With PBEsol, we obtain for Ga₂B₃N₅ (Cm, monoclinic) (ε_biax = +0.75% in the (010) plane) a volume of 7.9 Å³ per atom.
Calculations on Mg3Pt3Zn2 (Immm) with PBEsol yield a volume of 15.0 Å³ per atom.
Calculations on antiperovskite Y₃SnC with HSE06 yield a volume of 23.2 Å³ per atom.
With SOGGA, we obtain for hexagonal WC (P6̄m2, hexagonal) a volume of 10.3 Å³ per atom. Measurements on it find a volume of 10.38 Å³/atom (diffraction).
Calculations on TiNi4Zn2Ge (P4/mmm) (P4/mmm order with 100% unlike pairs) with PBEsol yield a volume of 12.0 Å³ per atom.
With MACE-MPA-0 (machine-learned potential), we obtain for Ba₄Cu (Fdd2, orthorhombic) a volume of 54.7 Å³ per atom.
Calculations on Li₂TcF₆ (P3̄m1, trigonal) with PBEsol yield a volume of 16.6 Å³ per atom.
Calculations on ordered In₀.₅Ga₀.₅P₀.₇₅As₀.₂₅ (Pm, monoclinic) (ε_biax = -0.75% in the (001) plane) with r2SCAN+rVV10 yield a volume of 23.1 Å³ per atom.
Calculations on Co₅Pd (P4/mmm, tetragonal) (ε_biax = -1.5% in the (110) plane) with PBEsol yield a volume of 11.0 Å³ per atom.
With B3LYP, we obtain for willemite-type Zn₂GeO₄ a volume of 13.7 Å³ per atom. In experiments on it, the volume is 13.41 Å³/atom (diffraction).
Calculations on GaAl3P4 (Pmm2) (+1.5% biaxial strain in the (100) plane) with PBEsol yield a volume of 20.8 Å³ per atom.
Calculations on Ta₄CoNi (F222, orthorhombic) with r2SCAN yield a volume of 15.4 Å³ per atom.
With PBEsol, we obtain for Sr2Au2TiSe5 (C2/m) a volume of 23.0 Å³ per atom.
Calculations on KTlInF7 (Imma) (Imm2 order with 0% unlike pairs) with SevenNet-l3i5 (machine-learned potential) yield a volume of 16.5 Å³ per atom.
With rev-vdW-DF2, we obtain for HfCl4 (P2/c) (+1% biaxial strain in the (001) plane) a volume of 27.4 Å³ per atom. Measurements on unstrained HfCl4 (P2/c) find a volume of 27.35 Å³/atom (diffraction).
With SOGGA, we obtain for CeCoNiAs₂ (P4/nmm, tetragonal) a volume of 15.4 Å³ per atom.
Calculations on CuGa3As2Se2 (P-4m2) with r2SCAN yield a volume of 22.3 Å³ per atom.
With LDA, we obtain for NiAs-type BaO (under 8 GPa) a volume of 17.8 Å³ per atom.
With r2SCAN, we obtain for Hf₆VSb₂ (P6̄2m, hexagonal) (under 1.5 GPa) a volume of 20.8 Å³ per atom.
Calculations on SrAgAs (I4₁md, tetragonal) with PBEsol yield a volume of 24.7 Å³ per atom. When SrAgAs (P63/mmc) is measured, the volume is 24.55 Å³/atom (diffraction).
With HSE06, we obtain for SrTiH4 (R-3m) a volume of 10.5 Å³ per atom.
With PBEsol, we obtain for PbTa₂O₆ (Pmma, orthorhombic) a volume of 14.3 Å³ per atom.
With PET-OMat-S (machine-learned potential), we obtain for ZnMn₂TiO₆ (R3, rhombohedral) (ε_biax = +1.5% in the (0001) plane) a volume of 11.0 Å³ per atom.
Calculations on Ag4Cd2SiGeS8 (Pm) (+1% biaxial strain in the (001) plane) with HSE06 yield a volume of 23.1 Å³ per atom.
Calculations on Ba₃Ge₄ (Cmmm, orthorhombic) (ε_biax = -0.5% in the (001) plane) with PET-MAD-S 1.6 (machine-learned potential) yield a volume of 31.2 Å³ per atom. When unstrained Ba3Ge4 (Cmmm) is measured, the volume is 31.12 Å³/atom (diffraction).
With rev-vdW-DF2, we obtain for WTi₂S₂Se₄ (P3m1, trigonal) a volume of 21.0 Å³ per atom.
With r2SCAN, we obtain for ordered Ba₀.₂₅Sr₀.₇₅ZrO₃ (P4̄2m, tetragonal) (ε_biax = -0.5% in the (001) plane) a volume of 14.1 Å³ per atom.
With PBEsol, we obtain for Ta2Sn (I4/mmm) a volume of 18.6 Å³ per atom.
With PET-MAD-S 1.6 (machine-learned potential), we obtain for TlAgPtF6 (P312) a volume of 19.4 Å³ per atom.
Calculations on WTa₂Al₈ (C2/m, monoclinic) with PBEsol yield a volume of 15.4 Å³ per atom.
With r2SCAN, we obtain for MgZr₄N₅ (Immm, orthorhombic) (ε_biax = -1.5% in the (001) plane) a volume of 11.5 Å³ per atom.
With r2SCAN, we obtain for SrAlBr₆ (Fm3̄m, cubic) a volume of 41.4 Å³ per atom.